Sc2TiN3 (P-3m1); DFT (r2SCAN); bulk modulus: 240 GPa
alpha-Ta3P; DFT (r2SCAN); bulk modulus: 231 GPa
AgCd2InSe4 (I-42m, tetragonal); DFT (r2SCAN); bulk modulus: 51 GPa
ordered Mg0.25Cd0.75Se (P-43m, cubic); DFT (r2SCAN); bulk modulus: 51 GPa
MgZr2N3 (Pnma); DFT (r2SCAN); bulk modulus: 230 GPa
CuMg2AlSe4 (I-42m); r2SCAN+rVV10; bulk modulus: 60 GPa
ilmenite CoTiO3; DFT (r2SCAN); bulk modulus: 197 GPa
LiFe6Ge6 (P6/mmm, hexagonal); DFT (r2SCAN); bulk modulus: 125 GPa
Ba3BiN (P63/mmc, hexagonal); r2SCAN+rVV10; bulk modulus: 29 GPa
1T-SiTe2; r2SCAN+D4; bulk modulus: 31 GPa
HfVSi (P4/nmm, tetragonal); DFT (r2SCAN); bulk modulus: 171 GPa
Sr2Cu2NpS5 (C2/m, monoclinic); DFT (r2SCAN); bulk modulus: 58 GPa
TaRu2 (Pnma, orthorhombic); DFT (r2SCAN); bulk modulus: 280 GPa
Sb4Se3 (Pnma, orthorhombic); r2SCAN+D4; bulk modulus: 10 GPa
CaHf2P3 (P-3m1, trigonal); DFT (r2SCAN); bulk modulus: 106 GPa
Ba2Al2Br (P63/mmc); r2SCAN+rVV10; bulk modulus: 32 GPa
Rb2NaVOF5 (I4mm); r2SCAN+U; bulk modulus: 48 GPa
ZnIn2SnP4 (I-42m, tetragonal); r2SCAN+rVV10; bulk modulus: 73 GPa
MgFe2O4 (P4122); DFT (r2SCAN); bulk modulus: 183 GPa; vs experiment: MgFe2O4 (spinel, Fd-3m): bulk modulus = 170.5 GPa (300 K, powder XRD equation of state)
V2GeC (P63/mmc); DFT (r2SCAN); bulk modulus: 196 GPa; vs experiment: bulk modulus = 165 GPa (MAX phase)
TmCoO3 (Pnma, orthorhombic); r2SCAN+rVV10; bulk modulus: 239 GPa
MgHf3N4 (Pm-3m, cubic); DFT (r2SCAN); bulk modulus: 260 GPa
Dy3CS2 (C2/m, monoclinic); DFT (r2SCAN); bulk modulus: 109 GPa
Y2CuGe4O12 (P-1, triclinic); DFT (r2SCAN); bulk modulus: 102 GPa
Na3CuFe2O6 (C2/m, monoclinic); r2SCAN+U; bulk modulus: 127 GPa
TiTaN (P3m1, trigonal); DFT (PBEsol); bulk modulus: 247 GPa
MnCrF5 (C2/c, monoclinic); r2SCAN+U; bulk modulus: 87 GPa
La3BiO6 (I213, cubic); DFT (r2SCAN); bulk modulus: 101 GPa
Sc8C2N3 (C2/m, monoclinic); DFT (PBEsol); bulk modulus: 130 GPa
Hf4TiN4 (I4/m, tetragonal); DFT (PBEsol); bulk modulus: 236 GPa
Ti2Zn3Al3 (Pmmm, orthorhombic); DFT (r2SCAN); bulk modulus: 116 GPa
NaTaO3 (C2/m); r2SCAN+U; bulk modulus: 87 GPa